Calculated properties

At the DFT-PBE level, a (100)-oriented surface of SrCu2Sb2 (P4/nmm, tetragonal) (9.0 Å thick) shows a vacuum work function of 3.78 eV. At the rev-vdW-DF2 level, a (10-10)-oriented surface of Ta5NbN6 (P-62m, hexagonal) (13.5 Å thick) shows an electronic DOS in a window of about ±0.2 eV centered on the Fermi energy of 0.300 states/eV per atom. At the DFT (LDA) level, a (010)-oriented surface of Si2GeN4 (P21/m, monoclinic) (4.4 Å thick) shows a calculated direct band gap of 0.722 eV. At the DFT-PBE level, YGaAlN3 (Cm, monoclinic) shows a hole effective mass (harmonic mean over directions) of 3.211 m0. At the DFT-PBE level, Ga3Te4 (I41/amd, tetragonal) shows an electronic DOS in a window of about ±0.4 eV centered on the Fermi energy of 0.325 states/eV per atom. At the DFT (r2SCAN) level, a (010)-oriented surface of Pb3GeSn2 (Imm2, orthorhombic) (20.9 Å thick) shows an electronic DOS in a window of about ±0.2 eV centered on the Fermi energy of 0.205 states/eV per atom. At the DFT-PBE level, the Cl_Br defect (5-fold site) in mixed-valence perovskite CsAuBr3 (site fraction 1/18) shows a calculated maximum gap around the Fermi energy of 1.153 eV and a calculated gap between the highest occupied and lowest unoccupied levels of 0.774 eV. Experimentally, undoped CsAuBr3 (distorted perovskite, I4/mmm) has an optical gap of 1.6 eV (optical reflectivity). At the DFT-PBE level, K4AgAuBi2 (C2/m) shows an effective mass of electrons of 0.19 m0. According to HSE06@PBE, a (010)-oriented surface of ordered AlAs0.5P0.5 (Pmc21, orthorhombic) (13.6 Å thick) has a calculated direct band gap of 2.299 eV. According to AM05, the V_N (q = 0) defect (site 2 of 4) in Sc3Al2GaN6 (R3, rhombohedral) (supercell size: 24 atoms) (remark: doubtful: the moment doesn't fit the electron count, so bands are partly filled on this k-mesh) has a calculated maximum gap around the Fermi energy of 1.140 eV and a calculated gap between the highest occupied and lowest unoccupied levels of 0.000 eV. According to DFT-PBEsol, a (010)-oriented surface of ordered AlAs0.25Sb0.75 (Cm, monoclinic) (10.7 Å thick) has a mean NN distance of 2.554 angstrom, a geometric slab thickness excluding atomic radii of 9.256 angstrom and a separation of the closest pair of atoms of 2.430 angstrom. At the rev-vdW-DF2 level, a sheet of AgPb4O4Cl (P4/n) (1 layer) shows an IP of 5.61 eV. According to rev-vdW-DF2, a two-dimensional (2D) nanosheet of r-BN (R3m, rhombohedral) (1 ML) has a formation energy of -1.30 eV per atom. At the hybrid DFT (HSE06) level, a two-dimensional (2D) nanosheet of ordered InTe0.5S0.5 shows an IP of 6.16 eV. According to DFT-PBEsol, Na3LiH8N4 (C2, monoclinic) has an average bond length from Na to its 10 closest atoms of 2.593 angstrom and an average bond length from Li to its 10 closest atoms of 2.308 angstrom. According to WC, TiNbRu2 (Fm-3m, cubic) (remark: doubtful) has an electronic DOS in a window of about ±0.4 eV centered on the Fermi energy of 0.844 states/eV per atom. At the revPBE level, a (110)-oriented surface of Ir (6.8 Å thick) (remark: doubtful: it includes the strain energy of another functional's geometry) shows an E_surf of 2.64 J/m2. At the MACE-MPA-0+D3(BJ) (machine-learned potential) level, Ca4Bi2O (I4/mmm, tetragonal) shows a formation energy of -1.63 eV per atom. According to DFT-PBEsol, BaLaCuBO5 (P4bm, tetragonal) has a cell length a of 5.517 angstrom, a length of lattice vector c of 7.500 angstrom, a density of 6.265 g/cc, a mean NN distance of 1.852 angstrom and an average bond length from Ba to its 8 closest atoms of 2.831 angstrom. Experiment gives it a = 5.574, c = 7.505 Å (diffraction). At the PBE+D3 level, a (100)-oriented surface of AuCuAl4 (I422, tetragonal) (6.2 Å thick) shows a vacuum work function of 4.36 eV. At the PW91 level, orthorhombic NaO4Cl (Cmcm) shows a calculated E_gap of 5.74 eV. At the hybrid DFT (HSE06) level, HfBr4 (P2/c, monoclinic) shows a calculated E_gap of 3.91 eV. At the DFT (r2SCAN) level, a two-dimensional (2D) nanosheet of 1T-CoTe2 (1 ML) shows a vacuum work function of 5.20 eV. At the DFT-PBEsol level, the V_Pd (q = 0) defect in PtPdSi2 (P21/m, monoclinic) (32-atom simulation cell, with respect to the elemental phases) shows an E_f of 1.85 eV.